When zinc tin trioxide (ZnSnO3) [C2/m] is calculated with r2SCAN+rVV10, the mean atomic volume is 12.2 Å³ per atom.
We ran optB88-vdW on Hf2Ti2BiSb [I4mm] and found that its mean atomic volume is 21.3 Å³ per atom.
We ran HSEsol on Ca2CuO3 [Immm] (-3% uniaxial strain along [100]) and found that its mean atomic volume is 11.8 Å³ per atom. As measured, unstrained Ca2CuO3 (Immm) has a volume of 12.56 Å³/atom (diffraction).
We ran HSE06+D3(BJ) on 1T-hafnium(IV) selenide and found that its mean atomic volume is 23.4 Å³ per atom.
We ran HSE06 on AlB2-type TiB2 [P6/mmm] and found that its mean atomic volume is 8.4 Å³ per atom. Experiment gives TiB2 (P6/mmm) a volume of 8.59 Å³/atom (diffraction).
When MgYZn2Pb [I-4m2] is calculated with GGA-PBEsol, the mean atomic volume is 21.1 Å³ per atom.
When Ni3NCl2I [Pm] is calculated with r²SCAN (remark: doubtful), the mean atomic volume is 19.8 Å³ per atom.
When CdHg2S3 [P3m1] is calculated with GGA-PBEsol, the mean atomic volume is 25.1 Å³ per atom.
When ZrCuGe2 [P4/nmm] is calculated with rev-vdW-DF2, the mean atomic volume is 16.9 Å³ per atom.
When ZnB2SiO6 [R-3] is calculated with HSE06, the mean atomic volume is 8.2 Å³ per atom.
We ran GGA-PBEsol on Cs2KRbAu2P2 [Pm] (at 4 GPa) and found that its mean atomic volume is 27.2 Å³ per atom.
We ran rSCAN on SrAg2Se2 [P-3m1] and found that its mean atomic volume is 24.9 Å³ per atom.
We ran PET-OMat-S+D3(BJ) (machine-learned potential) on I4BrCl [C2] (remark: doubtful: it relaxed to a cell whose proportions differ from the given one's by over 8%) and found that its mean atomic volume is 38.3 Å³ per atom.
We ran HSE12s on MgLaCu2 [Fm-3m] ((111) in-plane biaxial strain of +2.4%) and found that its mean atomic volume is 21.6 Å³ per atom.
When Hg7Se5Te2 [R3m] is calculated with Stillinger-Weber (force field), the mean atomic volume is 29.7 Å³ per atom.
We ran r²SCAN on AlGa2NAs2 [Imm2] (uniaxially strained by +2.25% along [100]) and found that its mean atomic volume is 18.2 Å³ per atom.
When Sc2ZnSnO6 [R3] (uniaxially strained by +2% along [0001]) is calculated with rigid-ion Morse (force field), the mean atomic volume is 11.6 Å³ per atom.
When B2 VRu [Pm-3m] is calculated with BEEF-vdW, the mean atomic volume is 13.6 Å³ per atom. As measured, VRu (Pm-3m) has a volume of 13.50 Å³/atom (diffraction).
When LiH4WNS4 [I-4] is calculated with PET-MAD-S 1.6+D3(BJ) (machine-learned potential), the mean atomic volume is 16.8 Å³ per atom.
We ran HSE03 on Ti2Zn2Sn [Cmmm] and found that its mean atomic volume is 16.7 Å³ per atom.
When Mg2Y2AgAu3 [I4mm] is calculated with GGA-PBEsol, the mean atomic volume is 20.1 Å³ per atom.
We ran MS0 on Ba3MgAg2 [P4/mmm] and found that its mean atomic volume is 36.5 Å³ per atom.
When FrKCl2 [R-3m] is calculated with r²SCAN, the mean atomic volume is 37.9 Å³ per atom.
We ran GGA-PBEsol on W2Mo3 [Fmmm] (remark: doubtful: it relaxed to a cell whose proportions differ from the given one's by over 8%) and found that its mean atomic volume is 15.5 Å³ per atom.
When Pt4Zn6LiAu [I4/mmm] is calculated with MACE-MPA-0 (machine-learned potential), the mean atomic volume is 14.8 Å³ per atom.
We ran vdW-DF-C09 on Al2NP [R3m] and found that its mean atomic volume is 15.3 Å³ per atom.
When NaNiCl3 [R-3] is calculated with HISS, the mean atomic volume is 21.4 Å³ per atom.
When CaMnSi2O6 [R-3] (uniaxially strained by -2% along [11-20]) is calculated with r2SCAN+rVV10, the mean atomic volume is 12.4 Å³ per atom. In the lab, unstrained CaMnSi2O6 (C2/c) shows a volume of 11.48 Å³/atom (diffraction).
We ran HSE06 on AISe (AgInSe2) [R-3m] (uniaxially strained by -1.5% along [1-100]) and found that its mean atomic volume is 22.6 Å³ per atom. In the lab, unstrained AgInSe2 (I-42d) shows a volume of 27.27 Å³/atom (diffraction).
When CdZn4S2Te3 [R3m] ((10-10) in-plane biaxial strain of -0.8%) is calculated with r²SCAN, the mean atomic volume is 25.8 Å³ per atom.
When MgVGe [P4/nmm] (at 4 GPa) is calculated with GGA-PBEsol, the mean atomic volume is 15.8 Å³ per atom.
We ran r²SCAN on Zr3NiN [Cmcm] and found that its mean atomic volume is 16.1 Å³ per atom.